Computed values

Task: estimate the PBEsol result for AgCuHgSnTe4 (space group I-4).
Answer: theoretical bandgap energy 0.00 eV

Q: What does LDA give for SnO2 (tin oxide) (space group Ibam)?
A: The theoretical bandgap energy is 1.38 eV.
Experiment gives SnO2 (phase not stated) a band gap of 3.6 eV (macroscopic bulk).

Q: What does r²SCAN give for Zr3Te (zirconium telluride) (space group P4/mmm)?
A: The theoretical bandgap energy is 0.00 eV.

Task: estimate the HSE06 result for Fr2CuAgTiS4 (space group C222).
Answer: theoretical bandgap energy 2.54 eV

Q: What does PBEsol give for Rb2InScS4 (rubidium indium scandium sulfide) (space group P-3m1)?
A: The theoretical bandgap energy is 1.90 eV.

Q: What does PBEsol give for 3R-CuGaO2 (+0.5% biaxial strain in the (10-10) plane)?
A: The theoretical bandgap energy is 0.87 eV.
Experiment gives unstrained CuGaO2 (R-3m) a band gap of 2.55 eV (powder, optical absorption).

Task: estimate the HSE06 result for intermetallic Au2Sn (space group I4/mmm).
Answer: theoretical bandgap energy 0.00 eV

Task: estimate the GW (G₀W₀@r2SCAN) result for CdTiSeO6 (space group P312).
Answer: theoretical bandgap energy 3.49 eV

Task: estimate the LDA result for BaPtAlSn2 (space group Imm2).
Answer: theoretical bandgap energy 0.00 eV

Q: What does PBEsol give for CaAuAs (calcium gold arsenide) (space group P-6m2) (+4.5% uniaxial strain along [1-100])?
A: The theoretical bandgap energy is 0.00 eV.

Q: What does HSE12s give for intermetallic TaW2Nb (space group Pm)?
A: The theoretical bandgap energy is 0.00 eV.

Task: estimate the HSE06 result for Cd3Hg2Se5 (cadmium mercury selenide) (space group I-4m2) (+1% uniaxial strain along [100]).
Answer: theoretical bandgap energy 0.70 eV

Task: estimate the QSGW result for SrNbNO2 (space group P4mm) (+4.5% shear strain between [100] and [001]).
Answer: theoretical bandgap energy 3.85 eV
When unstrained SrNbNO2 (alloy, I4/mcm) is measured, the band gap is 1.9 eV (optical absorption edge).

Task: estimate the MS2 result for KS (potassium sulfide) (space group P63/mmc).
Answer: theoretical bandgap energy 2.16 eV

Q: What does HSE12s give for YScAl2N4 (yttrium scandium aluminum nitride) (space group C2/m) (+1.2% biaxial strain in the (010) plane)?
A: The theoretical bandgap energy is 2.05 eV.

Q: What does HSE06 give for AlIn5As6 (aluminum indium arsenide) (space group P-31m)?
A: The theoretical bandgap energy is 0.00 eV.

Q: What does HSE12s give for InGaSSe2 (space group Cc)?
A: The theoretical bandgap energy is 2.19 eV.

Task: estimate the HSE06 result for Hf3N4 (hafnium nitride) (space group C2/m) (-0.75% biaxial strain in the (001) plane).
Answer: theoretical bandgap energy 1.86 eV
In the lab, unstrained Hf3N4 (I-43d) shows a band gap of 2.05 eV (soft X-ray absorption and emission spectroscopy).

Task: estimate the r²SCAN result for VS2 (vanadium sulfide) (space group P63mc).
Answer: theoretical bandgap energy 0.00 eV

Task: estimate the LMBJ result for intermetallic TiRuAl2 (space group F-43m) (at 12 GPa).
Answer: theoretical bandgap energy 0.64 eV

Task: estimate the revM06 result for Ruddlesden–Popper Sr3Ti2O7 (space group I4/mmm).
Answer: theoretical bandgap energy 5.48 eV
Experiment gives it a band gap of 3.2 eV (layered perovskite).

Task: estimate the HSE06 result for Cs4K3RbTe4 (cesium potassium rubidium telluride) (space group P-43m).
Answer: theoretical bandgap energy 2.60 eV

Task: estimate the r2SCAN+SOC result for Rh (space group P63/mmc) (+1% biaxial strain in the (0001) plane).
Answer: theoretical bandgap energy 0.00 eV
Experiment gives unstrained Rh (phase not stated) a band gap of 0 eV (a metal, no gap).

Task: estimate the HSE06 result for Ca2PtGaO6 (calcium platinum gallium oxide) (space group R-3).
Answer: theoretical bandgap energy 0.00 eV

Task: estimate the AM05+U result for Sc2NbVO7 (space group Cm).
Answer: theoretical bandgap energy 1.59 eV

Q: What does HSE06 give for InBiO2 (indium bismuth oxide) (space group P63/mmc)?
A: The theoretical bandgap energy is 0.00 eV.

Q: What does SCAN+rVV10 give for NiAl4Si (nickel aluminum silicide) (space group P4/mmm)?
A: The theoretical bandgap energy is 0.00 eV.

Q: What does OFR2 give for GeC (space group R-3m) (+1.5% biaxial strain in the (10-10) plane)?
A: The theoretical bandgap energy is 0.46 eV.

Task: estimate the LDA result for CdIr3 (space group Imm2).
Answer: theoretical bandgap energy 0.00 eV

Task: estimate the HSE06 result for CsRb2BiF6 (cesium rubidium bismuth fluoride) (space group R3) (+1% biaxial strain in the (0001) plane).
Answer: theoretical bandgap energy 6.19 eV

Task: estimate the r2SCAN+rVV10+SOC result for Mo3Si4 (molybdenum silicide) (space group I4/mmm).
Answer: theoretical bandgap energy 0.00 eV

Q: What does HSE06 give for Li2CaMgBr5Cl (space group P1)?
A: The theoretical bandgap energy is 5.72 eV.